DFT results

r²SCAN predicts that Nb₄Al₄Si₄C₁₁ [R-3m] has a magnetic moment of 0.0 μB/atom.
r²SCAN predicts that the (211) surface of VPt8 [I4/mmm] has a surface energy of 2.1 J/m2.
r²SCAN predicts that indium gallium aluminum phosphide (In₂GaAlP₄) [P-42c] has an electronic permittivity by r2SCAN of 8.94.
r2SCAN, with a whole hole predicts that NiGa₂ intermetallic [I4/mmm] (element: Ni, hole: whole) has a first inflection of the Ni K edge with a whole hole of 8341.0 eV, a first peak of the Ni K edge with a whole hole of 8358.6 eV, a cross-section at the first peak of the Ni K edge with a whole hole of 0.027 Mb and a tallest peak of the Ni K edge with a whole hole of 8358.6 eV.
r²SCAN gives hafnium nitride (HfN) [P6₃/mmc] (treated as non-magnetic) a formation energy of -1.9 eV/atom. In the lab, HfN (Fm-3m) shows a formation enthalpy of -374 kJ/mol (298 K).
r2SCAN+rVV10 gives tribasic lead sulfate (Pb₄O₂(SO₄)(OH)₂) a binding energy of a hydrogen-like donor of 103.74 meV, an orbital radius of a hydrogen-like donor of 5.1 Å and a static permittivity that screens a point charge of 15.3.
r2SCANh predicts that Be₈Ge₇AsP₁₆ [P-4] has a volume of 17 Å³/atom.
r2SCAN+rVV10 gives Al₃SbTe₃ [P6₃mc] a formation energy of -0.4 eV/atom.
HSE06 predicts that SrBiNiTaO₆ [Pc] has a volume of 13 Å³/atom.
r²SCAN predicts that a (010) slab of cesium strontium calcium bromide (Cs₂SrCaBr₆) [P2₁/c] has a surface energy of 0.2 J/m2.
r²SCAN predicts that a (01-12) slab of strontium magnesium zirconium oxide (Sr₃MgZrO₆) [R-3c] has a surface energy of 1.1 J/m2.
r2SCAN+rVV10 gives Mg₁₀(CN₂)₉Br₂ [P-3m1] a barrier to sliding of 0.85 meV/Å².
r²SCAN gives hafnium titanium nitride (Hf₃TiN₄) [R-3m] a bulk modulus of 277 GPa.
r2SCAN+U predicts that Mn₂InSbO₆ [P-1] has a largest atomic moment of 4.21 μB, a magnetisation of 0.00 T and a lead of parallel spins over the best other order of -13.4 meV per magnetic atom. In the lab, Mn2InSbO6 (alloy, R3) shows an ordered moment of 3.2 μB (for Mn, 2 K, neutron powder diffraction).
a search for hops corrected in HSE06 (with a learned potential, which alone relaxed some or all structures) gives Dy₂Ge₂O₇ [Fd-3m] (ion: Cu, by: interstitial, directions: 1) a migration barrier for interstitial Cu along the easiest path, by HSE06 of 2.04 eV.
r²SCAN gives a neutral Ni vacancy in NiRu [Pmmn] (Ni-rich) a formation energy of 1.7 eV.